DFT results

O₄ScTa (C2/c), -3.6% equibiaxial strain in (001), other strain components zero
functional: DFT-HSE06
remark: without LO-TO splitting
highest phonon wavenumber at q = 0 (without LO–TO splitting): 885 cm-1

CFO₃RbSr (P6̄m2)
functional: DFT-PBEsol
remark: without LO-TO splitting
highest phonon wavenumber at q = 0 (without LO–TO splitting): 1438 cm-1

Ge₈SiSn₃ (P3m1)
functional: GFN1-xTB (tight binding)
remark: without LO-TO splitting
highest phonon wavenumber at q = 0 (without LO–TO splitting): 321 cm-1

CSiSn₆ (P3m1), +1.5% equibiaxial strain in (0001), other strain components zero
functional: PET-OMat-S (machine-learned potential)
remark: without LO-TO splitting
highest phonon wavenumber at q = 0 (without LO–TO splitting): 490 cm-1

O₁₂WY₆ (R3̄), +1.5% equibiaxial strain in (112̄0)
functional: DFT-PBEsol
remark: without LO-TO splitting
highest phonon wavenumber at q = 0 (without LO–TO splitting): 768 cm-1

CoNiCuAl3 (P3m1)
functional: DFT-PBEsol
remark: without LO-TO splitting
highest phonon wavenumber at q = 0 (without LO–TO splitting): 342 cm-1

Ta4GaZnC2 (P-6m2)
functional: PET-OMat-S (machine-learned potential)
remark: without LO-TO splitting
highest phonon wavenumber at q = 0 (without LO–TO splitting): 671 cm-1

theta-Al₂O₃ (C2/m), +1.6% uniaxial strain parallel to [100]
functional: DFT-r2SCAN
remark: without LO-TO splitting
highest phonon wavenumber at q = 0 (without LO–TO splitting): 849 cm-1
expt.: unstrained Al2O3 (corundum, R-3c): highest zone-centre phonon = 751 cm⁻¹ (ceramic, Raman backscattering)

AuIrO₂ (P6₃/mmc), keeping the AuAlO₂ lattice
functional: LDA+U
remark: without LO-TO splitting
highest phonon wavenumber at q = 0 (without LO–TO splitting): 809 cm-1

AsAu₂CuSe₄ (I4̄2m)
functional: DFT-HSE06
remark: without LO-TO splitting
highest phonon wavenumber at q = 0 (without LO–TO splitting): 253 cm-1

GaInLi₂Se₂Te₂ (C2)
functional: PET-OMat-S (machine-learned potential)
remark: without LO-TO splitting
highest phonon wavenumber at q = 0 (without LO–TO splitting): 317 cm-1

LaAgOSe (P4/nmm), -2% uniaxial strain along [001]
functional: MACE-MPA-0 (machine-learned potential)
remark: without LO-TO splitting
highest phonon wavenumber at q = 0 (without LO–TO splitting): 419 cm-1

BiI₆Rh (C2), -2.25% axial strain along [100] at fixed cross-section
functional: rVV10
remark: without LO-TO splitting
highest phonon wavenumber at q = 0 (without LO–TO splitting): 189 cm-1

AlF₂O₆ScSe₂ (Pm)
functional: DFT-r2SCAN
remark: without LO-TO splitting
highest phonon wavenumber at q = 0 (without LO–TO splitting): 923 cm-1

Ga₂S₃SeTl₂ (Cm)
functional: r2SCAN+rVV10
remark: without LO-TO splitting
highest phonon wavenumber at q = 0 (without LO–TO splitting): 366 cm-1

wurtzite-derived N₃PZn₂, +1% equibiaxial strain in (010)
functional: DFT-r2SCAN
remark: without LO-TO splitting
highest phonon wavenumber at q = 0 (without LO–TO splitting): 978 cm-1

HfRu2B2 (I4/mmm)
functional: optB88-vdW
remark: without LO-TO splitting
highest phonon wavenumber at q = 0 (without LO–TO splitting): 540 cm-1

Si3Se4 (Pbam)
functional: DFT-r2SCAN
remark: doubtful: the cells may differ in a second way, such as a distortion that only some of them made, so their differences needn't come from the stated change; without LO-TO splitting
highest phonon wavenumber at q = 0 (without LO–TO splitting): 385 cm-1

OSc₂Zn (R3m), keeping the MgSc₂O lattice
functional: DFT-HSE06
remark: without LO-TO splitting
highest phonon wavenumber at q = 0 (without LO–TO splitting): 371 cm-1

Al₃As₄In₃Sb₂ (P3m1)
functional: DFT-r2SCAN
remark: without LO-TO splitting
highest phonon wavenumber at q = 0 (without LO–TO splitting): 368 cm-1

AgGa₂Pt₂ (P3̄m1), keeping the Pt₂ZnGa₂ lattice
functional: HISS
remark: without LO-TO splitting
highest phonon wavenumber at q = 0 (without LO–TO splitting): 228 cm-1

AlAs₃N₄ (R3m)
functional: DFT-r2SCAN
remark: without LO-TO splitting
highest phonon wavenumber at q = 0 (without LO–TO splitting): 972 cm-1

Ca₂CuO₃ (Immm), +1.5% axial strain along [001] at fixed cross-section
functional: DFT-r2SCAN
remark: without LO-TO splitting
highest phonon wavenumber at q = 0 (without LO–TO splitting): 657 cm-1
expt.: unstrained Ca2CuO3 (Immm): highest zone-centre phonon = 670 cm⁻¹ (powder, FTIR transmission)

MoSe₆TaTi (P3m1)
functional: r2SCAN+rVV10
remark: without LO-TO splitting
highest phonon wavenumber at q = 0 (without LO–TO splitting): 337 cm-1

PbZn3O4 (P-4m2)
functional: DFT-r2SCAN
remark: without LO-TO splitting
highest phonon wavenumber at q = 0 (without LO–TO splitting): 496 cm-1

AlB₂N₃ (Cm)
functional: rev-vdW-DF2
remark: without LO-TO splitting
highest phonon wavenumber at q = 0 (without LO–TO splitting): 1289 cm-1

Na₂Pd₃ (Immm)
functional: MACE-MPA-0 (machine-learned potential)
remark: without LO-TO splitting
highest phonon wavenumber at q = 0 (without LO–TO splitting): 220 cm-1

AsPd₅Si (P4/mmm)
functional: DFT-r2SCAN
remark: without LO-TO splitting
highest phonon wavenumber at q = 0 (without LO–TO splitting): 240 cm-1

PtPd2Cu (P4/mmm)
functional: PET-MAD-S 1.6 (machine-learned potential)
remark: without LO-TO splitting
highest phonon wavenumber at q = 0 (without LO–TO splitting): 227 cm-1

CdIn₂Mg₉ (P3̄m1)
functional: DFT-r2SCAN
remark: without LO-TO splitting
highest phonon wavenumber at q = 0 (without LO–TO splitting): 269 cm-1

Ag₃AuO₂ (R3̄m)
functional: DFT-PBEsol
remark: without LO-TO splitting
highest phonon wavenumber at q = 0 (without LO–TO splitting): 563 cm-1

Mg4SeTe3 (I-42m)
functional: DFT-r2SCAN
remark: without LO-TO splitting
highest phonon wavenumber at q = 0 (without LO–TO splitting): 294 cm-1